First-principles data

With DFT (r2SCAN), we obtain for trigonal ordered CdTe$_{0.8}$Se$_{0.2}$ [P3m1, #156] a r2SCAN-calculated ε$_{inf}$ of 7.20. Calculations on tetragonal Zn$_2$HgCa$_2$Se$_5$ [I-4m2, #119] with DFT (r2SCAN) yield a r2SCAN-calculated ε$_{inf}$ of 5.75. With DFT (r2SCAN), we obtain for tetragonal BiLiO$_2$ [P4/nmm, #129] a r2SCAN-calculated ε$_{inf}$ of 7.52. With DFT (r2SCAN), we obtain for monoclinic BiCsO$_2$ [C2/c, #15] a r2SCAN-calculated ε$_{inf}$ of 3.62. Calculations on Sc2O3 [R-3c] with DFT (r2SCAN) yield a r2SCAN-calculated ε$_{inf}$ of 4.39. As measured, Sc2O3 (Ia-3) has an electronic permittivity of 3.96 (square of refractive index). Calculations on cubic Zn$_3$CaO$_4$ [Pm-3m, #221] with DFT (r2SCAN) yield a r2SCAN-calculated ε$_{inf}$ of 4.80. Calculations on CuAu2AsO4 [P1] with DFT (r2SCAN) yield a r2SCAN-calculated ε$_{inf}$ of 7.85. With DFT (r2SCAN), we obtain for rhombohedral InZnPS [R3m, #160] a r2SCAN-calculated ε$_{inf}$ of 7.30. Calculations on Ag2CdSiTeS3 [Cm] with DFT (r2SCAN) yield a r2SCAN-calculated ε$_{inf}$ of 6.75. With DFT (r2SCAN), we obtain for Mg2Zn3SeS4 [Imm2] a r2SCAN-calculated ε$_{inf}$ of 4.85. Calculations on LaZn3As3 [Pnma] with DFT (r2SCAN) yield a r2SCAN-calculated ε$_{inf}$ of 15.34. Calculations on monoclinic LaCs$_3$F$_6$ [P2$_1$/c, #14] with DFT (r2SCAN) yield a r2SCAN-calculated ε$_{inf}$ of 2.14. Calculations on C2SO4F4 [P21/c] with DFT (r2SCAN) yield a r2SCAN-calculated ε$_{inf}$ of 2.08. With DFT (r2SCAN), we obtain for triclinic GaBa$_2$HP$_4$O$_{14}$ [P-1, #2] a r2SCAN-calculated ε$_{inf}$ of 2.82. With DFT (r2SCAN), we obtain for tetragonal ordered Mg$_{0.4}$Hg$_{0.2}$Zn$_{0.4}$Se [I-4m2, #119] a r2SCAN-calculated ε$_{inf}$ of 6.04. With DFT (r2SCAN), we obtain for monoclinic LaYSiO4(CN2) [P21/c] a r2SCAN-calculated ε$_{inf}$ of 3.82. Calculations on monoclinic MgPb$_2$Sr$_3$O$_8$ [Pm, #6] with DFT (r2SCAN) yield a r2SCAN-calculated ε$_{inf}$ of 4.16. Calculations on okayamalite (Ca$_2$SiB$_2$O$_7$) with DFT (r2SCAN) yield a r2SCAN-calculated ε$_{inf}$ of 2.99. Calculations on orthorhombic GeN4PbZn2 [Pmn2_1] with DFT (r2SCAN) yield a r2SCAN-calculated ε$_{inf}$ of 9.65. Calculations on triclinic Sn$_{15}$TiH$_{64}$ [P1, #1] with DFT (r2SCAN) yield a r2SCAN-calculated ε$_{inf}$ of 2.81. Calculations on monoclinic Ga$_2$Se$_5$ [C2/m, #12] with DFT (r2SCAN) yield a r2SCAN-calculated ε$_{inf}$ of 8.96. With DFT (r2SCAN), we obtain for trigonal CBTS (BaCu$_2$SnS$_4$) [P3$_1$21, #152] a r2SCAN-calculated ε$_{inf}$ of 7.85. Experiment gives BaCu2SnS4 (trigonal P31) an electronic permittivity of 4.8 (film, spectroscopic ellipsometry). With DFT (r2SCAN), we obtain for orthorhombic Ta$_3$BiO$_9$ [Pnma, #62] a r2SCAN-calculated ε$_{inf}$ of 5.70. With DFT (r2SCAN), we obtain for chalcopyrite silver gallium selenide a r2SCAN-calculated ε$_{inf}$ of 7.77. In experiments on it, the electronic permittivity is 6.8 (chalcopyrite).